First-principles data

Crystal; Symmetry; Case; Theory; Calculated band gap [eV]; experiment
Pb2Nb2O3(SeO3)4; C2/c; -; B3LYP; 4.45; Pb2Nb2O3(SeO3)4 (monoclinic): band gap 3.15 eV
palmierite-type Ba3V2O8; -; structure from r2SCAN relaxation; LC-ωPBE; 10.95; optical gap 3.57 eV (powder, diffuse reflectance edge)
B1 CsF; -; -; HSEsol; 7.24; band gap 9.9 eV (rocksalt)
cubic BaZrO3; Pm-3m; structure from r2SCAN relaxation; B3LYP; 5.08; band gap 5.0 eV (perovskite, powder, optical spectroscopy)
stibnite-type Bi2S3; -; r2SCAN+rVV10 optimized structure; PBE0; 2.59; band gap 1.3 eV (298 K)
SrSeO4; P21/c; -; PBE0; 6.83; -
CsCl-type CsBr; -; r2SCAN+rVV10 optimized structure; HISS; 6.30; band gap 7.3 eV
orthorhombic BaH2; Pnma; -; PBE0; 4.54; -
cubic Cs2SnBr6; -; r2SCAN+rVV10 optimized structure; PBE0; 3.07; -
cubic Cs2SnI6; Fm-3m; -; HSE06+D3; 0.77; -
tetragonal TeI4; I4_1/amd; r2SCAN+rVV10 optimized structure; r2SCAN with spin-orbit coupling; 1.46; -
Pb4V2O4(Se2O5)(SeO3)4; Fdd2; on the r2SCAN structure; HSE06; 3.60; -